compound  space group  system  theory  remark  result  experimental value
ordered Cd0.5Zn0.5Te  Pmm2  (001) in-plane biaxial strain of +1%  DFT-PBE  -  calculated band gap 0.7 eV  -
ordered Hf0.8Zr0.2N  R-3m  -  PW91  doubtful: it includes the strain energy of another functional's geometry  formation energy from the elements -2.0 eV atom⁻¹  -
wurtzite GaP  P63mc  (10-10)-plane biaxial strain: +2%, cell clamped out of plane  GW (G₀W₀@PBEsol)  -  calculated band gap 1.9 eV  GaP (P63mc): band gap = 2.19 eV (nanostructure, film, 10 K, photoluminescence excitation)
Fe3Co2Ni  P4/mmm  +1% uniaxial strain along [001]  DFT (LDA)  -  maximum atom-resolved spin moment 2.559 μ_B; energy relative to the unstrained structure 0.134 meV per atom; stress along the uniaxial loading direction (positive for tension) 0.562 GPa  -
ZnSnO2  P4mm  -  PBEsol+D3(BJ)  -  harmonic mean of the directional hole effective masses 0.902 mₑ  -
α-AgF2  -  (001) in-plane biaxial strain of +3%  r²SCAN+rVV10  -  mean density of states in a window of roughly ±0.4 eV centred on EF 0.461 states/eV per atom  -
K2Te  Fm-3m  -  DFT-PBE  doubtful  harmonic mean of the directional hole effective masses 2.520 mₑ  -
V3GaSn  Pnma  -  DFT-PBE  -  lattice parameter a 7.392 Å; lattice constant b 5.432 Å; cell parameter along the c axis 8.452 Å  -
SrInGe  Pnma  uniaxially strained by +3% along [100]  MACE-MPA-0 (machine-learned potential)  -  volume 28 Å^3/atom  -
ordered Cd0.5Zn0.5O  P4/mmm  -  DFT-PBE  doubtful  mean density of states in a window of roughly ±0.2 eV centred on EF 0.043 states/eV per atom  -
CuAlO2  R-3m  -  DFT-PBE  -  volume 10 Å^3/atom  volume = 10.04 Å³/atom (diffraction)
ordered In0.5Ga0.5P  Cm  uniaxially strained by -0.75% along [100]  DFT-PBEsol  -  calculated band gap 0.8 eV  unstrained In0.5Ga0.5P (alloy, F-43m): band gap = 1.85 eV (direct)
TaSi3Ge4  P-4m2  -  MACE-MPA-0 (machine-learned potential)  without LO-TO splitting  maximum zone-center phonon frequency (no LO-TO splitting) 328 cm-1  -
ordered Ti0.5Zr0.5C  R-3m  -  DFT (LDA)  -  mean density of states in a window of roughly ±0.2 eV centred on EF 0.158 states/eV per atom; mean Fermi velocity ⟨vF⟩ 5.379 10⁵ m/s  -
monoclinic Y2O3  C2/m  -  DFT-r2SCAN  doubtful: it includes the strain energy of another functional's geometry  formation energy from the elements -3.9 eV atom⁻¹  Y2O3 (C): formation enthalpy = -1905.3 kJ/mol (298 K)
MgCdS2  R-3m  at 12 GPa  PBE+D3(BJ)  -  calculated minimum direct band gap 1.748 eV  -
ordered Hg0.25Zn0.75S0.5Te0.5  P3m1  (0001)-plane biaxial strain: -3%, cell clamped out of plane  PET-MAD-S 1.6 (machine-learned potential)  -  energy relative to the unstrained structure 19.19 meV per atom; average in-plane stress (σxx + σyy)/2 (tensile > 0) -4.265 GPa  -
TiRuO4  P21/c  -  DFT (LDA)  -  net spin moment 0.0 μ_B/atom  -
MgP2O6  C2/c  -  DFT-PBE  -  crystal density 2.852 g/cm3; mean nearest-neighbour (NN) spacing 1.585 Å; lattice parameter a 9.815 Å; lattice constant b 8.992 Å; cell parameter along the c axis 5.054 Å; interaxial angle β in the conventional cell 107.9 degrees  MgP2O6 (amorphous): density = 2.43 g/cm³ (melt-quenched glass)
ordered MoS0.5Se1.5  P-3m1  -  GFN1-xTB (tight binding)  doubtful: it relaxed to a cell whose proportions differ from the given one's by over 8%  calculated band gap 0.8 eV  -
Bi2InSbTe6  -  2D sheet  DFT-r2SCAN  doubtful  EA 4.9 eV  -
β-Sn3N4  -  (0001) in-plane biaxial strain of -3%  DFT-r2SCAN  -  lattice parameter a 8.591 Å; cell parameter along the c axis 3.505 Å; crystal density 6.109 g/cm3; mean nearest-neighbour (NN) spacing 2.010 Å; shortest N–X distance (X in the first shell) 1.997 Å; longest N bond length in the first coordination shell 2.043 Å  unstrained Sn3N4 (γ, spinel, Fd-3m): density = 7.42 g/cm³
In2CrF4  I4/mmm  -  DFT-PBEsol  -  net spin moment 0.5 μ_B/atom  -
PbSiC2  P-4m2  -  DFT-HSE06  -  calculated minimum direct band gap 1.840 eV  -